DFT results

1. Fe4S2TeSe (P-6m2, no. 187): r2SCAN (remark: doubtful: it includes the strain energy of another functional's geometry) E_form 0.1 eV atom⁻¹
2. MoGeSi (I4mm, no. 107), +1% biaxial strain in the (001) plane: PBE lattice parameter a 3.310 Å, lattice parameter c 8.051 Å, density 7.404 g/cm³, average distance from each atom to its closest neighbor 2.637 Å, minimum first-shell coordination distance d_min of Mo 2.664 Å, longest Mo bond length in the first coordination shell 2.754 Å
3. B20 MnSi (P213, no. 198), -1.5% biaxial strain in the (001) plane: PBEsol V/N 11 Å^3/atom [observed: unstrained MnSi (P213): volume = 11.84 Å³/atom (diffraction)]
4. Rb2SrSnIBr5 (Pmmm, no. 47): optB86b-vdW theoretical bandgap 1.2 eV
5. WNbSe3Te (P3m1, no. 156), +2% biaxial strain in the (0001) plane: rev-vdW-DF2 density of states within about 0.2 eV of the Fermi energy 0.517 states/eV per atom, energy relative to the unstrained structure 9.426 meV/atom, ⟨σ_∥⟩ (tension positive) 3.440 GPa
6. Mg4Hg4S5Se3 (R3m, no. 160): PET-OMat-S (machine-learned potential) B_0 48 GPa
7. GeSe2 (Fdd2, no. 43), +0.75% biaxial strain in the (001) plane: SevenNet-0 (machine-learned potential) (remark: doubtful: it relaxed to a cell whose proportions differ from the given one's by over 8%) energy relative to the unstrained structure 0.190 meV/atom, ⟨σ_∥⟩ (tension positive) 0.109 GPa
8. ε-FeSi-type NiSi: PET-OMat-S (machine-learned potential) V/N 11 Å^3/atom [observed: NiSi (Pnma): volume = 12.10 Å³/atom (diffraction)]
9. Cd3Mg3S5Se (P3m1, no. 156): PBEsol frequency of the lowest Γ-point optical mode (negative values denote imaginary frequencies) 27.06 cm-1, one-third of the trace of the high-frequency dielectric tensor 5.201, n_∞ (orientational average) 2.281
10. K2SeBr6 (Fm-3m), -2% uniaxial strain along [111]: GLLB-SC (remark: doubtful) electron effective mass m* 0.40 m_e
11. In4As3Sb (P3m1, no. 156): PBE E_form -0.2 eV atom⁻¹
12. ScCd2 (I41/amd, no. 141): LDA density of states within about 0.4 eV of the Fermi energy 0.847 states/eV per atom
13. Mg2Br3I (P3m1), +3% uniaxial strain along [11-20], other dimensions held: HSE06@PBE theoretical bandgap 3.9 eV
14. Cu2Mn2AsPb (P4mm, no. 99): PBEsol magnetic moment 1.3 μB per atom
15. vacancy-ordered double perovskite Cs2TeI6: PBE arithmetic mean of the Voigt and Reuss shear moduli 3.67 GPa, VRH-averaged elastic modulus E 9.38 GPa, elastic stiffness c11 10.72 GPa, elastic stiffness c12 5.26 GPa, elastic stiffness c44 4.47 GPa
16. ferroelectric orthorhombic ZrO2: r2SCAN theoretical minimum direct band gap 4.499 eV [observed: ZrO2 (monoclinic, P21/c): smallest direct gap = 5.3 eV (electron energy loss spectroscopy)]
17. InGa3Al2P6 (P3m1, no. 156): MACE-MPA-0 (machine-learned potential) E_form -0.4 eV atom⁻¹
18. In2PSb (P3m1, no. 156), at 3 GPa: LDA density of states within about 0.2 eV of the Fermi energy 0.050 states/eV per atom
19. tetragonal SrTiO3 (I4/mcm, no. 140): PBEsol density 5.162 g/cm³, average distance from each atom to its closest neighbor 2.088 Å, lattice parameter a 5.496 Å, lattice parameter c 7.816 Å, mean bond length between the Sr site and its 8 nearest neighbours 2.690 Å [observed: a = 5.511, c = 7.796 Å (diffraction); SrTiO3 (Pm-3m): density = 5.13 g/cm³ (synthetic)]
20. L12 PtNi3: MS2 magnetic moment 0.7 μB per atom [observed: saturation moment per atom = 0.415 μB (Cu3Au type, 0 K, ordered state)]
21. PbGaSnH (P3m1, no. 156): LDA mean Fermi speed 6.005 10⁵ m/s
22. Sm2NiSe4 (Fd-3m, no. 227): PBE lattice parameter a 11.55 Å
23. vacancy-ordered double perovskite Rb2TeCl6 (Fm-3m, no. 225): PBEsol V/N 30 Å^3/atom [observed: volume = 29.66 Å³/atom (diffraction)]
24. PbSi2CGe2 (P3m1, no. 156): r2SCAN+rVV10 density of states within about 0.2 eV of the Fermi energy 0.281 states/eV per atom
25. CrNbMo2C2 (P3m1, no. 156): PET-OMat-S (machine-learned potential) frequency of the lowest Γ-point optical mode (negative values denote imaginary frequencies) 72.46 cm-1
26. B2 CsBr, at 3 GPa: LDA (remark: without LO-TO splitting) highest Γ-point phonon frequency 107 cm-1 [observed: CsBr (Pm-3m) at ambient pressure: highest zone-centre phonon = 76.39 cm⁻¹ (measured phonon dispersion)]
27. Sr2ZrHfO6 (Amm2, no. 38): PBEsol+U (remark: doubtful) hole effective mass m_h* harmonically averaged over directions 1.326 m_e
28. GaP (P63/mmc), at 1.5 GPa: rev-vdW-DF2 elastic stiffness c33 25.51 GPa, elastic stiffness c44 3.75 GPa, ν_H 0.357 [observed: GaP (F-43m) at ambient pressure: Poisson's ratio = 0.31 (single crystal)]
29. Fe13Mn3 (P4/mmm, no. 123): PET-OMat-S (machine-learned potential) arithmetic mean of the Voigt and Reuss shear moduli 82.66 GPa, VRH-averaged elastic modulus E 209.6 GPa, elastic stiffness c11 224.9 GPa, elastic stiffness c12 114.5 GPa, elastic stiffness c13 113.7 GPa, elastic stiffness c33 220.8 GPa
30. K2Mn2O3 (P21/c, no. 14), -2.25% biaxial strain in the (100) plane: PET-OMat-S (machine-learned potential) energy relative to the unstrained structure 5.252 meV/atom, ⟨σ_∥⟩ (tension positive) -1.921 GPa
31. TeO2 (Pmc21, no. 26): HSE06@PBE theoretical bandgap 4.4 eV [observed: TeO2 (P41212): band gap = 3.58 eV (powder, 295 K, diffuse reflectance)]
32. PdPt2Ni2 (Imm2, no. 44): PET-OMat-S (machine-learned potential) B_0 205 GPa